Formula  Space group  System  Theory  Result  measured
orthorhombic Ni3Fe  Pmmn, orthorhombic  -  GGA-PBEsol  a 3.997 Å; b-axis lattice constant 4.939 Å; unit-cell edge length c 4.288 Å; density ρ 9.099 g cm⁻³; average nearest-neighbor distance 2.450 Å; shortest Ni nearest-neighbour distance 2.447 Å  -
Sr2ScAuO6  Fm-3m  -  r2SCAN meta-GGA  a 8.050 Å; density ρ 6.533 g cm⁻³; average nearest-neighbor distance 2.157 Å  -
orthorhombic Rh3Pt4  Immm, orthorhombic  under 8 GPa pressure  r2SCAN meta-GGA  a 2.724 Å; b-axis lattice constant 3.843 Å; unit-cell edge length c 19.08 Å; density ρ 18.11 g cm⁻³; average nearest-neighbor distance 2.708 Å; shortest Rh nearest-neighbour distance 2.701 Å  -
ZrTe5  Cmcm  -1.5% uniaxial strain along [001]  r²SCAN+D3(BJ)  a 4.031 Å; b-axis lattice constant 14.78 Å; unit-cell edge length c 13.47 Å; density ρ 6.037 g cm⁻³; average nearest-neighbor distance 2.885 Å; shortest Zr nearest-neighbour distance 2.956 Å  ZrTe5 (Cmcm): a = 3.987, b = 14.53, c = 13.724 Å (on the paper's own axes); unstrained ZrTe5 (Cmcm): density = 6.079 g/cm³ (298 K, pycnometry)
monoclinic Rh2Co8Ni  C2/m, monoclinic  -  r2SCAN meta-GGA  a 12.77 Å; b-axis lattice constant 3.614 Å; unit-cell edge length c 5.732 Å; density ρ 9.663 g cm⁻³; average nearest-neighbor distance 2.459 Å; lattice parameter β (conventional cell) 107.1 degrees  -
Ba2MgSeO6  Fm-3m  -  r2SCAN meta-GGA  a 7.963 Å; density ρ 6.234 g cm⁻³; average nearest-neighbor distance 2.062 Å; shortest Mg nearest-neighbour distance 2.148 Å; first-shell Mg bond distance (max.) 2.148 Å  -
monoclinic HfPdNi2Si4  Pm, monoclinic  -2.4% [001] uniaxial strain  GGA-PBEsol  a 5.354 Å; b-axis lattice constant 3.695 Å; unit-cell edge length c 5.567 Å; density ρ 7.928 g cm⁻³; average nearest-neighbor distance 2.361 Å; shortest Pd nearest-neighbour distance 2.480 Å  -
Ba6Re2N6O  R-3  +1.6% biaxial strain in the (0001) plane  GGA-PBEsol  a 8.179 Å; unit-cell edge length c 16.88 Å; density ρ 6.603 g cm⁻³; average nearest-neighbor distance 2.229 Å; shortest N nearest-neighbour distance 1.813 Å; first-shell N bond distance (max.) 1.813 Å  -